Crystal	Space group	Case	Method	Remark	Result	experimental value
thallium tin iodide TlSnI3	No. 63	-	r2SCAN+rVV10	-	calculated minimum direct band gap 1.86 eV	-
hexagonal InGaO3	P63/mmc	-	r2SCAN meta-GGA	-	volume 11.5 Å³ per atom	volume = 11.42 Å³/atom (diffraction)
uranium rhenium oxide UReO6	No. 62	-	r2SCAN meta-GGA	-	formation energy from the elements -2.40 eV per atom	-
neptunium nickel carbide Np2NiC2	No. 139	(110) face	RPBE	-	adsorption energy of atomic nitrogen at the GGA-RPBE level -0.85 eV	-
(HF)3(H2S)(NH2F)	-	-	PySCF (B3LYP-D4)	-	relative non-additivity ΔE_nonadd/ΔE_int 33.7 %; binding energy of the most weakly bound molecule 24.2 kJ mol⁻¹; max. bond length increase Δd(H–F) 11.2 pm	-
ZrTiSi3Sb	No. 63	-	r2SCAN meta-GGA	-	net magnetization 0.00 μ_B/atom	-
PbFCl-type SmOCl	-	ion: Cu, by: interstitial, directions: 1	r2SCAN (on a learned potential's structures, which DFT didn't relax again where its forces were small, with any size correction from that potential's own relaxations)	-	diffusion barrier for interstitial Cu 0.95 eV	-
cesium copper zinc sulfide CsCuZnS2	No. 119	H interstitial (H(i))	r2SCAN+rVV10, against HSE06's band edges	-	position of the defect's donor level below E_CBM 1.10 eV; energy of the defect's acceptor level (E_VBM = 0) 1.59 eV; deepest defect level measured from the nearest band edge 1.10 eV	-
mercury chloride HgCl2	No. 12	-	r2SCAN+D4	-	calculated bandgap energy 3.12 eV	HgCl2 (Pnma): band gap = 4.4 eV
GaSb, doped with 10^18.95 cm⁻³ Zn, grown at 600 °C with anion share 0.5	-	-	VASP (PBEsol with hybrid band edges)	-	log₁₀ of the free-hole density nh in cm⁻³ 18.96; thermal ionisation energy of the acceptor 0.0107 eV; log₁₀ of the charge carried by compensating defects in e per cm³ 15.09; dopant supersaturation -0.539 eV	-
SnEt3(NEt2), 120 °C	-	-	our DFT code (PBE-D3)	-	transition-state energy on oxide -0.66 eV; surface reaction energy on oxide -0.69 eV; log (base 10) of the selectivity factor for oxide 8.91; log10 of the dose required to coat the hole (Pa·s) 1.49	-
wz-BN (thickness t = 10 µm, doping N = 2 × 10¹⁶ cm⁻³)	-	-	VASP (mBJ)	an upper limit	log₁₀ J_tun at breakdown -20 A/cm²	-